Simulation summary

| Compound | Symmetry | Case | Functional | Remark | Calculated smallest direct gap [eV] | observed |
|---|---|---|---|---|---|---|
| NbS2Cl2 | C2/m | isolated sheet, 2-layer slab | HSE06@PBE | - | 2.383 | - |
| ordered AlP0.5As0.5(11-20) slab | P3m1 | 11.8-Å-thick slab | HSE06@PBE | - | 2.311 | - |
| Sr2OS | R-3m | (11-20) surface, 7.9 Å film | DFT (PBE) | - | 2.230 | - |
| Cs2Se3(100) slab | Cmc21 | 16.2-Å-thick slab | DFT (PBEsol) | - | 0.803 | - |
| GaAlPSb(11-20) slab | R3m | 6.3-Å-thick slab | DFT (LDA) | doubtful: the gap is so narrow that the bands may be crossed or inverted | 0.122 | - |
| SnSiO4 | Cmmm | - | PBE0@PBE | - | 4.851 | - |
| zinc blende indium phosphide(110) slab | F-43m | 4.2-Å-thick slab | HSE06@PBE | - | 2.564 | bulk InP (sphalerite, F-43m): band gap = 1.35 eV (at Γ) |
| Mo2SSe2Te | P21/m | - | DFT (LDA) | - | 1.207 | - |
| MgZnO2 | Pmc21 | (010) surface, 5.7 Å film | HSE06@PBE | - | 4.057 | MgZnO2 (alloy, P63mc): band gap = 4.5 eV (film) |
| yttrium niobate(100) slab | P21 | 5.2-Å-thick slab | DFT (PBE) | - | 2.963 | YNbO4 (C2/c): optical gap = 4.4 eV (at an unstated temperature, from Tauc plots of transmittance, on a single crystal) |
| rock salt tin selenide(001) slab | Fm-3m | 6.0-Å-thick slab | DFT (PBE) | - | 0.743 | bulk SnSe (orthorhombic (GeS-type, Pnma)): smallest direct gap = 1.07 eV (single crystal, 20 K, photoreflectance) |
| ordered Ge0.5Si0.5O2(001) slab | P-421m | 11.2-Å-thick slab | DFT (LDA) | - | 0.888 | - |